Simulation summary

We ran CAM-B3LYP on neutral Hfᵢ in trigonal VHfBr₆ (space group P3̄1m) (calculated in a cell of 24 atoms) and found that its total spin moment per cell is 7 Bohr magnetons and its max. atomic spin moment ms is 2.578 Bohr magnetons.
When Cd_Zn (next to 6 Cu and 6 Zn) in tetragonal Zn₅Cu₄ (space group I4/mmm) (sublattice concentration 1/15) is calculated with SOGGA (remark: doubtful: it includes the strain energy of another functional's geometry), the substitutional energy is 0.59 eV.
When InSb3S6 (space group P21/m) is calculated with PET-OMAD-S+D3(BJ) (machine-learned potential) (remark: without LO-TO splitting), the highest Γ-point phonon frequency is 322 1/cm.
When the (112̄0) surface plane of trigonal IrNaS₂ (space group P3̄m1) (thickness t = 5.4 Å) is calculated with PET-OMat-S+D3(BJ) (machine-learned potential), the surface energy per unit area is 1.41 J m-2.
We ran r2SCAN+D4 on the (101̄0) surface plane of rhombohedral ZnAg₂La (space group R3̄m) (thickness t = 7.9 Å) (remark: doubtful: the cells may differ in a second way, such as a distortion that only some of them made, so their differences needn't come from the stated change) and found that its surface energy per unit area is 0.97 J m-2.
When the (112̄0) surface plane of hexagonal ordered Hf₀.₅Ti₀.₅N (space group P6₃/mmc) (thickness t = 7.7 Å) is calculated with DFT-PBEsol, the work function Φ is 3.47 eV.
When tetragonal Nb₅SiAs₂ (space group I4/mcm) is calculated with optB88-vdW, the computed energy band gap is 0.00 eV.
We ran DFT-r2SCAN on the (101̄0) surface plane of hexagonal Zn₃PdY₃Ge₂ (space group P6̄2m) (thickness t = 11.8 Å) and found that its surface energy per unit area is 1.40 J m-2.
We ran r2SCAN+D3(BJ) on neutral V_O (5-fold site) in monoclinic C₂BiO₃ (space group C2/m) (calculated in a cell of 36 atoms) (remark: doubtful: the result may have an error that comes from the set-up or the analysis) and found that its mean outward displacement of first-shell atoms from the defect site is -0.019 angstrom.
We ran HISS on chalcopyrite SnZnAs₂ and found that its computed largest energy gap near the Fermi level is 1.173 eV and its computed highest occupied to lowest unoccupied eigenvalue gap is 1.173 eV. In experiments on it, the band gap is 0.7 eV (polycrystal, thermal gap from Arrhenius slope of high-temperature conductivity).
We ran DFT-HSE06 on the (010) surface plane of orthorhombic Al₂IrHf (space group Cmcm) (thickness t = 14.3 Å) (remark: doubtful: it includes the strain energy of another functional's geometry) and found that its surface energy per unit area is 1.99 J m-2.
We ran rev-vdW-DF2 on neutral Al_In (next to 2 As and 2 P) in orthorhombic Al₃In₃P₂As₄ (space group C222) (calculated in a cell of 24 atoms) and found that its computed largest energy gap near the Fermi level is 1.058 eV and its computed highest occupied to lowest unoccupied eigenvalue gap is 1.058 eV.
We ran DFT-PBEsol on the (100) surface plane of tetragonal PtPdCaGe₂ (space group I4̄m2) (thickness t = 6.4 Å) and found that its work function Φ is 4.00 eV.
We ran DFT-PBEsol on the (110) surface plane of orthorhombic GaNi₅Ir₂ (space group Fmmm) (thickness t = 10.4 Å) and found that its surface energy per unit area is 2.16 J m-2.
We ran DFT-PBEsol on S_F (7-fold site) in rhombohedral Ag₆SrF₈ (space group R3̄) (sublattice concentration 1/16) and found that its cell parameter a is 9.256 angstrom, its cell parameter along the c axis is 9.453 angstrom, its mean dopant-site bond length (CN = 7) is 2.723 angstrom and its atomic volume change ΔΩ/Ω0 is 2.112 %.
When Mn_Fe (site 1 of 2) in hexagonal AlFe₆Ge (space group P6̄m2) (sublattice concentration 1/18) is calculated with DFT-r2SCAN, the DOS near EF (about ±0.4 eV) is 0.580 states/eV per atom, the spin polarisation of the electronic states near the Fermi level is -37.54 %, the total spin moment per cell is 46.27 Bohr magnetons and the max. atomic spin moment ms is 3.257 Bohr magnetons.
We ran MACE-MPA-0 (machine-learned potential) on In substituting for Sb in Ba6PtSb2 (space group P31m) (1 in 6) and found that its substitutional energy is 1.84 eV.
When a neutral Br vacancy in RbGeSbBr6 (space group P312) (27-atom cell, from the pure elements) is calculated with DFT-HSE06 (remark: doubtful: it includes the strain energy of another functional's geometry), the defect formation energy is 1.63 eV.
When Pb8S5Se3 (space group Cm) is calculated with DFT-PBEsol, the G_Hill is 31.64 GPa, the VRH Young's modulus is 80.14 GPa and the νH is 0.267.
When the (100) surface plane of tetragonal Pt₈Ti (space group I4/mmm) (thickness t = 8.3 Å) is calculated with DFT-HSE06 (remark: doubtful: it includes the strain energy of another functional's geometry), the surface energy per unit area is 2.31 J m-2.
We ran r2SCAN+SOC on Ba2Au6Ge3 (space group P-62m) (remark: doubtful: it includes the strain energy of another functional's geometry) and found that its formation energy from the elements is -0.48 eV per atom.
When orthorhombic SnZn₂O₄ (space group Cmmm) is calculated with SevenNet-0 (machine-learned potential), the atomic volume is 12.2 Å³/atom.
We ran DFT-PBEsol on neutral V_Ni in orthorhombic NiNbSi (space group Imma) (36 atoms per supercell, pure elements as reference) and found that its defect formation energy is 2.31 eV.
When the (112̄0) surface plane of trigonal RhRb₂F₆ (space group P3̄m1) (thickness t = 5.9 Å) is calculated with WC (remark: doubtful: it includes the strain energy of another functional's geometry), the surface energy per unit area is 0.34 J m-2.
When hexagonal CoReSi (space group P6̄2m) is calculated with LAK, the computed energy band gap is 0.00 eV.
When orthorhombic Sn₃La₅O (space group Fmmm) is calculated with DFT-r2SCAN, the DOS near EF (about ±0.4 eV) is 0.725 states/eV per atom.
We ran HISS on rhombohedral Sn₃AgAu₃ (space group R3̄) and found that its computed energy band gap is 0.00 eV.
When Li2H6SO3 (space group Amm2) is calculated with rev-vdW-DF2, the atomic volume is 9.1 Å³/atom.
When Ca2Pd2Al4SiGe (space group Amm2) is calculated with DFT-HSE06, the formation energy from the elements is -0.76 eV per atom.
When the (001) surface plane of monoclinic GaPt₃Fe (space group C2/c) (thickness t = 6.6 Å) is calculated with DFT-r2SCAN (remark: doubtful), the spin polarisation of the electronic states near the Fermi level is -16.75 %.
When trigonal AlV₂F₉ (space group P3̄m1) is calculated with DFT-HSE06 (remark: doubtful), the computed largest energy gap near the Fermi level is 2.920 eV.
When Pd_Rh in tetragonal In₂Rh (space group P4/mmm) (sublattice concentration 1/8) is calculated with WC, the DOS near EF (about ±0.4 eV) is 0.495 states/eV per atom.